DFT results

monoclinic CaLa2HfO6 (P21/c, no. 14) was studied in MACE-MPA-0 (machine-learned potential), where its minimum optical phonon frequency ω_min at the Γ point (imaginary modes negative) equals 62.59 cm^-1.
Within PBEsol, orthorhombic Al3As2Sb (Imm2, no. 44) (remark: doubtful) is found to have a mh* (harmonic average over directions) of 0.212 m_e.
Within PBE+U, Mg2Mn3O8 (Pmn21) is found to have a mean atomic volume of 10.6 A^3/atom.
cubic ZnTe (F-43m, no. 216) (-1% biaxial strain parallel to (001)) was studied in r2SCAN+D3(BJ), where its E(ε) − E(0) equals 1.502 meV/atom and its average in-plane stress (tensile positive) equals -0.730 GPa.
orthorhombic TiTaSi2 (Pmm2, no. 25) was studied in LDA, where its mean atomic volume equals 14.8 A^3/atom.
Within LDA, hexagonal BN (P-6m2, no. 187) (-1.6% biaxial strain parallel to (0001)) is found to have a mean atomic volume of 8.4 A^3/atom. Experiment gives unstrained BN (F-43m) a volume of 5.91 Å³/atom (diffraction).
hexagonal PdMnSi (P-62m, no. 189) (lattice fixed to that of NbMnSi) was studied in r2SCAN+rVV10, where its N(E) within ~0.2 eV of EF equals 0.485 states/eV per atom, its spin polarization near the Fermi level equals -66.21 % and its largest on-site spin moment equals 3.109 μB.
Within PBE, M'-type YTaO4 (under uniaxial strain of +1.6% in the [100] direction) is found to have a mh* (harmonic average over directions) of 2.086 m_e, an E(ε) − E(0) of 2.147 meV/atom and a uniaxial stress (tension positive) of 3.584 GPa.
Within r2SCAN, KBiHf2O6 (Amm2) (started as Cm) (remark: doubtful: it includes the strain energy of another functional's geometry) is found to have an energy per atom referenced to the Amm2 structure of 0.02 meV/atom.
La2CoO4 (Cmmm) was studied in MACE-MPA-0 (machine-learned potential) (remark: not the ground state), where its B0 equals 132 GPa.
ZrNb3O8 (Pmm2) was studied in SevenNet-0 (machine-learned potential), where its minimum optical phonon frequency ω_min at the Γ point (imaginary modes negative) equals 19.87 cm^-1.
Within PBE+D3(BJ), 1T-TiTe2 is found to have a product of resistivity and electron mean free path in the ab plane of 16.02 10⁻¹⁶ Ω m² and a ρλ figure of merit for c-axis transport of 47.38 10⁻¹⁶ Ω m².
Within r2SCAN, an ultrathin sheet of As2Se3 is found to have an E_vac − E_VBM of 5.58 eV.
Within PBEsol, tetragonal K3TaO8 (I-42m, no. 121) is found to have a mean atomic volume of 15.0 A^3/atom.
Within PBEsol, Zr2TiNiSi4 (Pm) (-3% biaxial strain in the (010) plane, other dimensions held) is found to have an average nearest-neighbor distance of 2.394 Å, a minimum first-shell distance around Ti of 2.480 Å and a maximum distance from Ti to its first-shell neighbors of 2.725 Å.
trigonal Al3B5P8 (P3m1, no. 156) (lattice fixed to that of Al3B5As8) was studied in PBE+D3, where its N(E) within ~0.4 eV of EF equals 0.291 states/eV per atom.
hexagonal B2NAs (P-6m2, no. 187) (lattice fixed to that of B2NP) was studied in mBJ, where its mh* (harmonic average over directions) equals 0.072 m_e.
Within HSE06@PBE, cubic SrLaZnNbO6 (F-43m, no. 216) is found to have a calculated smallest valence-to-conduction band gap at the same k-point of 5.561 eV.
Within PBE+D3(BJ), MgPbO2 (P4mm) is found to have a ΔHf of -1.69 eV per atom.
Within PBEsol, SnGe3 (P-6m2) is found to have a ΔHf of 0.05 eV per atom.
hexagonal BP (P63/mmc, no. 194) (+1% uniaxial deformation along [1-100], cell otherwise fixed) was studied in LDA, where its E(ε) − E(0) equals 1.931 meV/atom and its uniaxial stress (tension positive) equals 4.214 GPa.
Within optB88-vdW, BeFeNi2 (P4/mmm) (+0.75% biaxial strain in the (001) plane) is found to have a total magnetic moment per atom of 0.80 μB per atom.
Within PBEsol, rhombohedral Zr5CN4 (R-3m, no. 166) (+0.8% biaxial strain parallel to (10-10)) is found to have a lattice strain Δd/d0 of the (10-10) planes of -0.599 %.
Within rVV10, Ti2N2O (Cmc21) (-2% uniaxial strain along [001]) is found to have a calculated smallest valence-to-conduction band gap at the same k-point of 2.139 eV.